DFT results

Task: estimate the PW91 result for β-GeTe.
Answer: VRH Poisson's ratio 0.179, polycrystalline longitudinal elastic wave velocity v<sub>l</sub> 4.133 km s⁻¹, polycrystalline shear wave velocity 2.584 km s⁻¹ and Θ<sub>D</sub> (elastic) 281.5 K
Experimentally, GeTe (R3m) has a Poisson's ratio of 0.27 (resonant ultrasound spectroscopy at room temperature) and a transverse speed of sound of 1.8 km/s (polycrystal, resonant ultrasound spectroscopy). Experimentally, GeTe (rhombohedral, R3m) has a longitudinal speed of sound of 3.384 km/s (ceramic, 300 K, ultrasonic flaw detector) and a Debye temperature of 215.3 K (ceramic, 300 K, from elastic constants, derived from ultrasonic sound velocities).

Task: estimate the PET-OMat-S (machine-learned potential) result for ordered CsGeBr<sub>1.5</sub>I<sub>1.5</sub> [Pmmm].
Answer: ΔH<sub>f</sub> -1.08 eV per atom

Task: estimate the TPSS result for Zr<sub>2</sub>Ti<sub>2</sub>CN<sub>3</sub> [R3m] (remark: doubtful: it includes the strain energy of another functional's geometry).
Answer: ΔH<sub>f</sub> -1.60 eV per atom

Q: What does PET-MAD-S 1.6 (machine-learned potential) give for δ′-Ti<sub>2</sub>N [I4<sub>1</sub>/amd] (under biaxial strain of -1% in the (100) plane)?
A: The energy relative to the unstrained structure is 3.190 meV atom⁻¹ and the average in-plane stress (tensile positive) is -4.038 GPa.

Q: What does PBE+D3(BJ) give for 1T-PtSe<sub>2</sub> [P-3m1] (under biaxial strain of -1% in the (0001) plane)?
A: The a-axis length is 3.734 angstrom, the lattice parameter c is 4.890 angstrom, the mass density is 9.928 g/cm^3, the average nearest-neighbor distance is 2.518 angstrom, the d<sub>min</sub>(Se–first shell) is 2.518 angstrom and the maximum first-shell bond length around selenium is 2.518 angstrom.
Experimentally, unstrained PtSe2 (Cd(OH)2 type, P-3m1) has a = 3.728, c = 5.081 Å (293 K, X-ray powder diffraction). Experimentally, unstrained PtSe2 (P-3m1) has a density of 9.53 g/cm³.

Q: What does DFT-PBE give for ordered Al<sub>2</sub>Ge<sub>0.5</sub>Si<sub>0.5</sub>S<sub>5</sub> [Pmn2<sub>1</sub>] (under biaxial strain of +1.6% in the (001) plane)?
A: The calculated bandgap is 1.77 eV.

Q: What does DFT-PBEsol give for PtNiSi<sub>3</sub> [P3m1]?
A: The ρλ figure of merit for c-axis transport is 9.805 10⁻¹⁶ Ω m².

Q: What does DFT-PBEsol give for Li<sub>2</sub>TaSbO<sub>6</sub> [R-3]?
A: The volume per atom is 10.5 Å³ per atom.

Q: What does DFT-PBE give for Li<sub>6</sub>HgO<sub>4</sub> [P4<sub>2</sub>/nmc]?
A: The lowest Γ-point phonon frequency excluding acoustic modes (imaginary reported as negative) is -117.5 cm⁻¹, the relative permittivity ε<sub>r</sub> (electronic contribution, averaged over directions) is 3.929 and the direction-averaged n(0) is 1.982.

Q: What does MACE-MPA-0 (machine-learned potential) give for BaPbTiO<sub>4</sub> [I4mm] (remark: without LO-TO splitting)?
A: The maximum zone-center phonon frequency (no LO-TO splitting) is 510 cm⁻¹.

Task: estimate the MACE-MPA-0 (machine-learned potential) result for Ni<sub>3</sub>Cu<sub>3</sub>Sn<sub>2</sub> [Pm] (uniaxial strain ∥ [001]: -3%).
Answer: energy relative to the unstrained structure 5.958 meV atom⁻¹ and tension-positive uniaxial stress -5.085 GPa

Task: estimate the SCAN result for Cs<sub>2</sub>RbBiF<sub>6</sub> [Fm-3m].
Answer: calculated lowest direct bandgap 5.388 eV

Task: estimate the DFT-PBE result for La2YAl3O9 [Cmmm] (+0.8% biaxial strain in the (001) plane).
Answer: energy relative to the unstrained structure 1.519 meV atom⁻¹ and average in-plane stress (tensile positive) 2.854 GPa

Task: estimate the DFT-PBEsol result for NaAsSeTe [R3m] (on the lattice of NaSbSeTe).
Answer: calculated lowest direct bandgap 0.999 eV

Task: estimate the DFT (r2SCAN) result for AuCuSn<sub>8</sub> [C222] (remark: doubtful).
Answer: density of states within about 0.2 eV of the Fermi energy 0.422 states/eV per atom

Q: What does SevenNet-l3i5 (machine-learned potential) give for ordered Si<sub>0.5</sub>Sn<sub>0.5</sub> [Pm-3m]?
A: The E − E(R-3m) is 279.6 meV atom⁻¹.

Task: estimate the SevenNet-0 (machine-learned potential) result for wolframite InTaO4 [P2/c].
Answer: volume per atom 12.5 Å³ per atom
Experiment gives InTaO4 (P2/c) a volume of 11.98 Å³/atom (diffraction).

Q: What does DFT (LDA) give for Cr<sub>3</sub>Co<sub>3</sub>Ir<sub>2</sub> [P-6m2]?
A: The volume per atom is 11.1 Å³ per atom.

Q: What does DFT (LDA) give for AlBNP [P3m1]?
A: The calculated bandgap is 1.11 eV.

Task: estimate the DFT-PBE result for ordered Ge<sub>2.5</sub>Si<sub>0.5</sub>N<sub>4</sub> [Pm] (remark: doubtful).
Answer: ΔH<sub>f</sub> -0.15 eV per atom

Q: What does DFT (r2SCAN) give for YSc<sub>2</sub>GaN<sub>4</sub> [R3m]?
A: The ε(0) is 49.8.

Task: estimate the DFT-PBE result for Ru5Rh [P-3m1] (+1.2% biaxial strain in the (0001) plane).
Answer: energy relative to the unstrained structure 7.037 meV atom⁻¹, average in-plane stress (tensile positive) 6.940 GPa and density of states within about 0.4 eV of the Fermi energy 0.962 states/eV per atom

Task: estimate the DFT-PBE result for α-Ti [P63/mmc].
Answer: density of states within about 0.2 eV of the Fermi energy 1.087 states/eV per atom, Fermi velocity averaged over the Fermi surface 2.720 10⁵ m/s, modulus of rigidity (Hill average) 42.52 GPa, Young's modulus (Voigt–Reuss–Hill average) 113.4 GPa, C<sub>11</sub> 168.4 GPa and C<sub>12</sub> 92.73 GPa
In the lab, it shows a shear modulus of 45 GPa (298 K, annealed), a Young's modulus of 116 GPa (hcp, 293 K), a C11 of 162.4 GPa (hcp, single crystal, 298 K) and a C12 of 92 GPa (hcp, single crystal, 298 K).

Q: What does r2SCAN+D3(BJ)-ATM give for KNbO<sub>3</sub> [P4mm] (uniaxial strain ∥ [110]: -2.25%)?
A: The energy relative to the unstrained structure is 5.487 meV atom⁻¹ and the tension-positive uniaxial stress is -6.030 GPa.